{"compound": "In3NiCa(210) surface", "space_group": "Pnma", "system": "without spin polarization", "method": "r2SCAN", "WF [eV]": 3.88}
{"compound": "orthorhombic GeS2", "space_group": "Fdd2", "method": "r2SCAN+rVV10", "V/N [Å³ per atom]": 25.3, "measured": "volume 24.82 Å³/atom (diffraction)"}
{"compound": "ilmenite-type CuVO3", "space_group": "R-3", "system": "wavelength: 248, thickness: 2000, diameter: 50, bias: 3, gap: HSE06, bands: hse06", "method": "HSE06, without spin-orbit coupling", "theoretical photodiode Eg [eV]": 1.43}
{"compound": "LiTi2S4", "space_group": "C2/m", "system": "(20-1) surface", "method": "r2SCAN+rVV10", "WF [eV]": 5.05}
{"compound": "Fe6MnSi", "space_group": "Cmmm", "method": "r2SCAN", "magnetic moment [μ_B/atom]": 1.24}
{"compound": "Ga3Ca3Li", "space_group": "C2/m", "method": "PBEsol", "B0 [GPa]": 36}
{"compound": "AgHg2AlTe4", "space_group": "I-42m", "system": "temperature: 300, bands: hse06, carriers: electrons, doping: 19", "method": "AMSET (r2SCAN's bands fitted to HSE06's, without spin-orbit coupling)", "AMSET thermopower at n = 10¹⁹ cm⁻³ and T = 300 K [uV/K]": -59, "n-type PF_max at room temperature calculated with AMSET [μW/(cm K²)]": 6.3, "n-type PF_max at room temperature (AMSET, best axis) [μW/(cm K²)]": 6.6, "best-to-worst-axis S²σ ratio at room temperature from AMSET, at the electron concentration that maximizes the best-axis S²σ": 1.1, "peak dimensionless figure of merit for electron carriers at room temperature with an assumed phonon thermal conductivity κph": 0.16}
{"compound": "InCd2AgBa3", "space_group": "Cmcm", "method": "r2SCAN", "formation energy per atom [eV atom⁻¹]": -0.37}
{"compound": "Cd5TeS4", "space_group": "I-4", "system": "temperature: 600, bands: hse06, carriers: electrons, doping: 19", "method": "perturbation theory (r2SCAN)", "electronic dielectric constant supplied to AMSET": 6.0}
{"compound": "Sn2Ni2VY", "space_group": "R3m", "method": "HSE06", "theoretical direct band gap [eV]": 1.10}
{"compound": "CdAs2(11-21) surface", "space_group": "P-3m1", "method": "r2SCAN+D4", "specific surface energy [J m⁻²]": 0.40}
{"compound": "MgZr5N6", "space_group": "C2/m", "method": "r2SCAN", "r2SCAN electron-phonon resistivity at room temperature in the lowest-resistivity direction, including any SOC correction [micro-ohm cm]": 18.74}